As measured, unstrained GaAs0.5Sb0.5 (alloy, F-43m) has a band gap of 0.81 eV. We ran PBEsol on Ga₂AsSb (Cm) (uniaxial ε_[100] = +3%, ε⊥ = 0) and found that its calculated band gap is 0.0 eV.

When Ge2Bi2S2Te3 (R3m) is calculated with HISS+SOC (remark: doubtful: the gap is so narrow that the bands may be crossed or inverted), the calculated band gap is 0.1 eV.

When GaSbO₃ (R3m) is calculated with M06-HF, the calculated band gap is 11.0 eV.

When Cd₂HgSnS₄ (Pmm2) is calculated with PBEsol, the calculated band gap is 0.7 eV.

When Ru₂CuAl (P4/mmm) is calculated with M06-SX, the calculated band gap is 0.0 eV.

When CaTl₂SiSe₄ (I4̄2m) is calculated with DD-RSH-CAM+SOC, the calculated band gap is 1.5 eV.

When PbSnSSe (P2/m) ((010)-plane biaxial strain: -1.6%) is calculated with HSE06, the calculated band gap is 0.0 eV.

We ran DD-r²SCANH on Al₃As₂Sb (I4̄m2) and found that its calculated band gap is 1.9 eV.

When Hg₄Se₂STe (Pm) (in the Cd₄Se₂STe lattice) is calculated with LDA, the calculated band gap is 0.0 eV.

In experiments on Mg0.5Zn0.5O (alloy), the band gap is 4.5 eV (film). When MgZnO₂ (Cmmm) (pressurized to 3 GPa) is calculated with DSH (remark: doubtful: the k-points may have missed a band edge, or a crossing of bands), the calculated band gap is 5.3 eV.

We ran HSE06 on Cs2CaCd2Se4 (C2/m) (-3% biaxial strain in the (010) plane, other dimensions held) and found that its calculated band gap is 2.5 eV.

When LuSbO₄ (Cmmm) is calculated with HSE06, the calculated band gap is 3.1 eV.

We ran HSE06 on Rb₂K₂BeAsP (R3m) (-1% [112̄0] uniaxial strain) and found that its calculated band gap is 1.5 eV.

We ran OFR2 on AgAuZnSiTe₄ (I4̄) and found that its calculated band gap is 0.0 eV.

When Al₃InN₄ (P4̄3m) is calculated with N12, the calculated band gap is 2.7 eV.

When MgNi₂Si₂ (I4/mmm) is calculated with LDA, the calculated band gap is 0.0 eV.

We ran PBEsol on Sr2Y (R-3m) (on the lattice of Sr2Ca) and found that its calculated band gap is 0.0 eV.

When Pb₆S₅ (C2/m) ((001)-plane biaxial strain: +1%) is calculated with PBEsol, the calculated band gap is 0.0 eV.

When Sr₅N₂S₂ (C2/m) is calculated with DD-RSH-CAM, the calculated band gap is 2.2 eV.

When LuDyO4 (Cm) is calculated with HSE06 (remark: doubtful), the calculated band gap is 5.5 eV.

When ZrTi₂Te₆ (P3̄1m) is calculated with optB88-vdW, the calculated band gap is 0.0 eV.

In experiments on Zn0.6Mg0.4O (alloy, wurtzite, P63mc), the optical gap is 4.35 eV (film, 298 K, approximate, excitonic absorption edge, barrier layers, optical transmittance). When Mg2Zn3O5 (I4/mmm) (+3% biaxial strain in the (001) plane) is calculated with HSE06, the calculated band gap is 3.2 eV.

We ran evGW0@r²SCAN on Cd4Hg2S3TeSe2 (Cm) (-2.4% biaxial strain in the (001) plane) and found that its calculated band gap is 0.7 eV.

In experiments on ZnCN2 (I-42d), the band gap is 4.32 eV (indirect gap). When ZnCN₂ (R3̄m) is calculated with evGW0@r²SCAN, the calculated band gap is 4.1 eV.

As measured, unstrained AgAlO2 (β, cristobalite type) has a band gap of 2.83 eV. When 2H delafossite AgAlO₂ ((112̄0)-plane biaxial strain: +0.75%) is calculated with M06-2X, the calculated band gap is 6.4 eV.

We ran MS1 on Zr₂CSi (Pmn2₁) and found that its calculated band gap is 0.0 eV.

Experiment gives CaS (cubic, Fm-3m) a band gap of 4.52 eV (single crystal, indirect, optical absorption). We ran HSE06 on CaS (R3m) and found that its calculated band gap is 3.6 eV.

When CaCoPH (R3̄m) is calculated with r2SCAN, the calculated band gap is 0.0 eV.

As measured, CdIn2S4 (Fd-3m) has a band gap of 2.35 eV (single crystal, room-temperature optical absorption). We ran HSE06 on CdIn₂S₄ (I4/m) and found that its calculated band gap is 2.4 eV.

When Cu₅As (Cmmm) (in the Fe₅As lattice) is calculated with HSE06 (remark: doubtful: it relaxed to a cell whose proportions differ from the given one's by over 8%), the calculated band gap is 0.0 eV.

We ran HSE06 on Y₃Sc₂InN₆ (C2/m) and found that its calculated band gap is 1.7 eV.

We ran HSE06 on K₂CaTa₂O₇ (I4/mmm) and found that its calculated band gap is 3.5 eV.